DFT results

| Compound | Space group | measured | Functional | Theoretical band gap [eV] |
|---|---|---|---|---|
| ZnSiAs2 | P-42c | ZnSiAs2 (chalcopyrite, I-42d): band gap 1.7 eV (298 K) | HSE06 | 0.9 |
| orthorhombic Ba₂Ag₂O | #72 | - | HSE06 | 0.0 |
| cubic Nb₃As₂Se₅ | #217 | - | HSE06 | 1.4 |
| tetragonal CuGeP₂ | #115 | - | r²SCAN+rVV10 | 0.0 |
| HgSbS3 | P-1 | - | HSE06 | 1.9 |
| hexagonal La₃MoO₆(BO₃) | #173 | - | HSE06 | 3.9 |
| Sr4CaAu2O8 | I4/mmm | - | HSE06 | 2.9 |
| trigonal MgZn₂N₂ | #164 | - | DD-r²SCANH with spin-orbit coupling | 1.6 |
| orthorhombic NaSr₂SbO | #63 | - | G0W0 with spin-orbit coupling | 2.2 |
| trigonal BiAsTe₂S | #156 | - | r²SCAN+D4 | 0.8 |
| Sn2OF2 | C2/m | - | HSE06 | 3.1 |
| YAgSe2 | P3m1 | - | HSE06 | 2.6 |
| orthorhombic InS | - | band gap 1.9 eV (orthorhombic) | an optimally tuned hybrid with spin-orbit coupling | 1.9 |
| Ba3SiO | R-3c | Ba3SiO (orthorhombic inverse perovskite, Pnma): band gap 0.62 eV (ceramic, 300 K, diffuse reflectance) | DD-r²SCANH with spin-orbit coupling | 0.5 |
| cubic LaAcF₆ | #200 | - | HSE06 | 8.1 |
| rhombohedral LiBiTe₂ | #166 | - | r²SCAN+D4 | 1.4 |
| tetragonal ZnInGaTe₄ | #82 | - | HSE06 | 1.4 |
| rhombohedral YPtI | #166 | - | HSE06 | 0.8 |
| rhombohedral TaTeS | #160 | - | rev-vdW-DF2 | 0.0 |
| Ba3Sc2H2O5 | I4/mmm | - | DD-r²SCANH with spin-orbit coupling | 5.8 |
| monoclinic SbOCl | #12 | - | HSE06 | 3.4 |
| orthorhombic AlOCl | #59 | - | vdW-DF3-opt2 | 5.6 |
| cubic YScAl₂ | #225 | - | r2SCAN | 0.0 |
| orthorhombic LuTiNbO₆ | #44 | - | HSE06 | 2.9 |